Formula & Space group & System & Functional & Remark & Result & lab value \\
\hline
RbCo2As2 & I4/mmm, No. 139 & in the unit cell of CsCo2As2 & DFT-r2SCAN & - & mean NN distance 2.566 angstrom; average Rb-site bond length (20 nearest neighbors) 3.893 angstrom & - \\
NiSi2 & I4/mmm, No. 139 & - & DFT-PBE & - & formation energy per atom 0.03 eV per atom & NiSi2 (Fm-3m): formation enthalpy = -94.2 kJ/mol (298 K) \\
TiPdAlAs & Pmn21, No. 31 & - & DFT-PBE & - & lattice constant a 3.588 angstrom; lattice parameter b 5.824 angstrom; c-axis lattice parameter 6.543 angstrom; mass per unit volume 6.223 g cm⁻³; mean NN distance 2.550 angstrom; minimum first-shell coordination distance d_min of As 2.560 angstrom & - \\
ordered Sn0.25Si1.25Ge0.5C & P3m1, No. 156 & +1.5% isotropic strain within the (10-10) plane & DFT-PBE & - & DOS near EF (about ±0.4 eV) 0.176 states/eV per atom; strain energy 5.709 meV/atom; average in-plane stress (σxx + σyy)/2 (tensile > 0) 4.039 GPa & - \\
Ga3Al2PSb4 & Imm2 & - & DFT-PBEsol & - & formation energy per atom -0.15 eV per atom & - \\
CoFe & Pm-3m, No. 221 & - & DFT-PBEsol & - & V/N 10.9 Å^3/atom & volume = 11.66 Å³/atom (diffraction) \\
delafossite CuScO2 & R-3m, No. 166 & - & DFT-PBE & - & lowest zone-centre optic mode frequency (negative when imaginary) 133.1 cm-1 & - \\
ordered Sn0.5GeSi1.5N4 & C2, No. 5 & +2% isotropic strain within the (001) plane & WC & - & electron effective mass 0.29 m_e & - \\
SiO2 & P1 & - & DFT (LDA) & - & electron effective mass 2.36 m_e & SiO2 (amorphous): electron mass = 0.5 m_e (film, tunnelling effective mass, thermally grown thin oxide, Fowler-Nordheim tunnelling) \\
Cd2ZnSTe2 & Imm2, No. 44 & -1% isotropic strain within the (001) plane & Stillinger-Weber (force field) & - & strain energy 1.182 meV/atom; average in-plane stress (σxx + σyy)/2 (tensile > 0) -0.659 GPa & - \\
Al3P2As & P3m1 & - & PBEsol+D3(BJ)-ATM & - & mh* (harmonic average over directions) 0.313 m_e; Voigt–Reuss–Hill shear modulus 43.56 GPa; E_Hill 111.8 GPa; single-crystal elastic constant C11 153.1 GPa; single-crystal elastic constant C12 57.15 GPa & - \\
ordered AlP0.5As0.5 & R3m, No. 160 & +1% isotropic strain within the (0001) plane & DFT-r2SCAN & - & calculated lowest direct bandgap 2.616 eV & - \\
ordered Ga0.5Al0.5N & Pmn21, No. 31 & -3% isotropic strain within the (100) plane & MACE-MPA-0 (machine-learned potential) & - & V/N 10.7 Å^3/atom & - \\
GeSnO3 & Pm-3m & on the lattice of GeTiO3 & DFT-PBE & - & calculated lowest direct bandgap 2.425 eV & - \\
NbS2 & P-3m1, No. 164 & +3% isotropic strain within the (0001) plane & PBE+D3(BJ) & - & lattice constant a 3.416 angstrom; c-axis lattice parameter 5.654 angstrom; mass per unit volume 4.563 g cm⁻³; mean NN distance 2.485 angstrom; minimum first-shell coordination distance d_min of Nb 2.485 angstrom; d_max from Nb to its first coordination shell 2.485 angstrom & NbS2 (P-3m1): a = 3.42, c = 5.938 Å (film, 293 K, synchrotron powder XRD); unstrained NbS2 (phase not stated): density = 4.4 g/cm³ \\
ordered Hf0.5Ti0.5Ge & Pmmn, No. 59 & - & PET-OMat-S (machine-learned potential) & - & formation energy per atom -0.48 eV per atom & - \\
TiWTa2 & C2/m, No. 12 & C2/m-ordered, unlike-pair fraction 67% & EAM (force field) & - & total energy minus that of the C2/m configuration in which 44% of pairs are unlike 7.581 meV/atom & - \\
ordered GaP0.5Sb0.5 & P-4m2, No. 115 & +2% isotropic strain within the (001) plane & GW (G0W0 from PBE) & - & calculated Eg 0.68 eV & - \\
ordered CdS0.125Se0.5Te0.375 & P3m1, No. 156 & -0.5% isotropic strain within the (0001) plane & DFT-PBE & - & lattice constant a 4.450 angstrom; c-axis lattice parameter 29.37 angstrom; mass per unit volume 5.373 g cm⁻³; mean NN distance 2.703 angstrom; minimum first-shell coordination distance d_min of Cd 2.567 angstrom; d_max from Cd to its first coordination shell 2.867 angstrom & - \\
Zr4Ti2NbN7 & R-3m, No. 166 & (0001) biaxial strain, ε∥ = +1%, ε⊥ = 0 & DFT-PBE & - & mean NN distance 2.243 angstrom; minimum first-shell coordination distance d_min of Nb 2.236 angstrom; d_max from Nb to its first coordination shell 2.236 angstrom & - \\
ordered Ge0.75Si0.25 & P3m1, No. 156 & -1.2% uniaxial deformation along [1-100] & GFN1-xTB (tight binding) & - & V/N 23.6 Å^3/atom & - \\
MoV3Se8 & C2/m & - & DFT (LDA) & - & DOS near EF (about ±0.4 eV) 0.678 states/eV per atom; spin polarization ratio near the Fermi energy 8.52 %; maximum atom-resolved spin moment 1.024 μ_B & - \\
NiP2GeSe6 & C2, No. 5 & - & rev-vdW-DF2 & - & average Ge-site bond length (6 nearest neighbors) 2.834 angstrom & - \\
BaTiO3 & Amm2 & +0.75% biaxial strain in the (010) plane & DFT-PBEsol & without LO-TO splitting & maximum zone-center phonon frequency (no LO-TO splitting) 520 cm-1 & unstrained BaTiO3 (Amm2): highest zone-centre phonon = 532 cm⁻¹ (Raman scattering) \\
Ta2NbWAl12 & Pmmm, No. 47 & at p = 20 GPa & DFT-PBEsol & - & V/N 13.8 Å^3/atom & - \\
Sc5AlN6 & R3, No. 146 & in the unit cell of Ga5AlN6 & DFT-HSE06 & - & calculated Eg 4.51 eV & - \\
InGa5PSb5 & Pmm2 & - & PET-OMat-S (machine-learned potential) & - & formation energy per atom -0.14 eV per atom & - \\
Zr3Si3N8 & R-3m & - & PET-OMat-S+D3(BJ) (machine-learned potential) & - & bulk modulus B0 219 GPa & - \\
TiAs & Fm-3m & on the lattice of ZrAs & DFT-r2SCAN & - & DOS near EF (about ±0.2 eV) 1.016 states/eV per atom; average electron speed at the Fermi level 3.656 10⁵ m/s & - \\
CuTaCo2 & P4/mmm, No. 123 & - & DFT-PBEsol & - & magnetic moment per atom 0.00 μB per atom & - \\
ordered Ge0.5Si2.5N4 & Pm, No. 6 & +2% uniaxial deformation along [010] & DFT-r2SCAN & doubtful: two programs disagree under PBEsol & strain energy 6.803 meV/atom & - \\
LiAlO2 & P3m1, No. 156 & - & DFT-PBEsol & - & calculated Eg 2.07 eV & - \\